| Crystal | Space group | Case | Theory | Remark | Result | observed |
|---|---|---|---|---|---|---|
| CuPt5Co4 | P4/mmm | - | GAM | - | total magnetic moment per atom 1.0 Bohr magnetons per atom | - |
| HfZrBa2O6 | P4/mmm | - | PBEsol | - | electron effective mass m* 0.49 m_e | - |
| W2Nb2C3 | C2/m | - | LDA | doubtful: it includes the strain energy of another functional's geometry | formation energy per atom -0.3 eV atom⁻¹ | - |
| CrMo2HfN4 | P3m1 | - | PBEsol | - | density of states within about 0.4 eV of the Fermi energy 0.480 states/eV per atom; near-EF spin polarization 15.78 %; maximum atom-resolved spin moment 1.330 μB | - |
| Pb3Sb2O8 | C2/m | -1.5% biaxial strain in the (001) plane | r2SCAN+rVV10 | - | electron effective mass m* 0.44 m_e | - |
| CdSiO3 | P21/c | +2% uniaxial strain along [010] | PBEsol | - | V/N 13 Å³ per atom | unstrained CdSiO3 (P21/c): volume = 12.62 Å³/atom (293 K, diffraction) |
| PdK2H6 | Fm-3m | - | SOGGA | - | V/N 15 Å³ per atom | - |
| alpha-rhombohedral B | - | +2.4% biaxial strain in the (11-20) plane | PBEsol | - | electron effective mass m* 0.61 m_e | unstrained B (β-rhombohedral, R-3m): electron mass = 4.5 m_e |